DFT results

Compound, Space group, Case, Method, Remark, Result, observed
ZrHf4Co, P4/mmm, -1.2% [001] uniaxial strain, SevenNet-l3i5 (machine-learned potential), -, cell volume per atom 20.1 Å3/atom, -
monoclinic AgCNS, -, -3% [100] uniaxial strain, evGW0@r2SCAN, -, computed direct band gap 4.252 eV, -
BaCa3Rh6Cu2, R3m, -, MACE-MPA-0 (machine-learned potential), -, cell volume per atom 18.7 Å3/atom, -
rhombohedral CoLa2MnO6, -, -, MACE-MPA-0 (machine-learned potential), without LO-TO splitting, highest Γ-point phonon frequency 529 1/cm, "CoLa2MnO6 (P21/c): highest zone-centre phonon 646 cm⁻¹ (polycrystal, 300 K, Raman)"
IrPt2PdSi4, Pm, +2% isotropic strain within the (010) plane, r2SCAN+rVV10, -, mean density of states in a window of roughly ±0.2 eV centred on E_F 0.213 states/eV per atom, -
Mn2V3AlS8, R-3m, fixed Mn2Cr3AlS8 cell, LDA, -, net spin moment 0.28 μB per atom, -
PdNi2InSb, P3m1, -, HSE06, -, cell volume per atom 16.3 Å3/atom, -
MnPt2Al4, R-3m, -, r2SCAN+rVV10, doubtful, formation energy from the elements -0.89 eV/atom, -
CrAu2, I4/mmm, +1.2% [001] uniaxial strain, LDA (VWN), -, mean density of states in a window of roughly ±0.4 eV centred on E_F 0.727 states/eV per atom; maximum site-projected spin moment 3.276 μB, -
KAg3S2, R-3m, -, MACE-MPA-0 (machine-learned potential), -, cell volume per atom 23.9 Å3/atom, -
Cs2TaOBr5, I4mm, pressurized to 4.5 GPa, SG4, -, cell volume per atom 27.2 Å3/atom, -
HfZr6N7, R-3m, at 3 GPa, r2SCAN, -, (V − V_0)/V_0 -1.100 %, -
Al2PAs, Pmn21, -1.2% uniaxial strain along [010], GW (G₀W₀@HSE06), -, computed direct band gap 2.437 eV, -
YLu3Cu4C4, Pmm2, -, r2SCAN, -, density 8.431 g/cm3; average nearest-neighbor distance 2.060 angstrom, -
C4H6O2Se2, P-1, on the lattice of C4H6O2S2, RS-DDH+SOC, -, computed direct band gap 3.527 eV, -
Cu2CdSiSe4, Ama2, -, PBEsol, without LO-TO splitting, highest Γ-point phonon frequency 366 1/cm, -
Fe2Pd3Ni3, Pmmm, -2% isotropic strain within the (001) plane, HSE06, -, net spin moment 1.29 μB per atom, -
Ag12In3Sn, P4/mmm, -, PBEsol, -, formation energy from the elements -0.06 eV/atom, -
HfTiRh6, P4/mmm, -1.2% isotropic strain within the (001) plane, r2SCAN, -, a 5.419 angstrom; cell parameter along the c axis 3.900 angstrom; density 12.23 g/cm3; average nearest-neighbor distance 2.680 angstrom; shortest Hf–X distance (X in the first shell) 2.709 angstrom; longest Hf–X distance (X = first-shell neighbor) 2.762 angstrom, -
MoAl2, I4/mmm, fixed CoAl2 cell, PET-OMat-S (machine-learned potential), -, C11 212.8 GPa; C12 348.8 GPa; C13 223.2 GPa; C33 364.0 GPa; C44 156.2 GPa, -
NbS, P-6m2, -, HISS, -, mean density of states in a window of roughly ±0.2 eV centred on E_F 0.503 states/eV per atom; Fermi velocity averaged over the Fermi surface 7.205 10⁵ m/s, -
YCrCo6, P4/mmm, -, LDA, doubtful, C44 108.8 GPa; ν (Hill average) 0.293; longitudinal acoustic velocity (polycrystalline average) 6.228 km/s; transverse sound velocity v_t of the polycrystalline aggregate 3.369 km/s; Debye characteristic temperature from elastic data 498.9 K, -
U2Cu2In, P4/mbm, -, PBEsol, not the ground state, net spin moment 1.12 μB per atom, -
CH7N3O3, P21/c, -, LDA, doubtful, hole eff. mass (directional harmonic avg.) 1.771 m₀, -
Hf4NbGa3, I4/mmm, fixed Ti4NbGa3 cell, r2SCAN, -, computed E_g 0.00 eV, -
HfWTi3C5, R3m, -, vdW-DF2, -, mean density of states in a window of roughly ±0.2 eV centred on E_F 0.264 states/eV per atom, -
HfTi3CrC5, R3m, -, PET-OMat-S (machine-learned potential), -, modulus of rigidity (Hill average) 156.9 GPa; isotropic Young's modulus in the Voigt–Reuss–Hill (VRH) scheme 388.5 GPa; C11 452.9 GPa; C12 142.6 GPa; C13 149.5 GPa; C33 434.9 GPa, -
Lu3O4Br, P4/mmm, -, PBE0-1/3, -, computed direct band gap 4.514 eV, -
CdHg3Zn4Se8, P3m1, +0.8% isotropic strain within the (10-10) plane, Hartree-Fock, -, computed E_g 6.40 eV, -
Ca4FeNi2C5, C2/m, "(001) in-plane biaxial strain of +3%, no out-of-plane cell relaxation", r2SCAN, not the ground state, mean density of states in a window of roughly ±0.4 eV centred on E_F 0.286 states/eV per atom; DOS spin polarization near E_F -28.86 %; maximum site-projected spin moment 2.652 μB, -
MnCu3Al2, P4/mmm, -, PBEsol+SOC, not the ground state, mean density of states in a window of roughly ±0.2 eV centred on E_F 0.392 states/eV per atom; maximum site-projected spin moment 3.460 μB; maximum on-site orbital magnetic moment (absolute value) 0.005 μB, -
CdSe, P42/mnm, +3% isotropic strain within the (100) plane, HSE06, -, cell parameter along the c axis 4.500 angstrom; density 5.148 g/cm3; average nearest-neighbor distance 2.666 angstrom; shortest Cd–X distance (X in the first shell) 2.666 angstrom; longest Cd–X distance (X = first-shell neighbor) 2.733 angstrom; strain along the (100) plane normal -4.697 %, unstrained CdSe (P63mc): density 5.66 g/cm³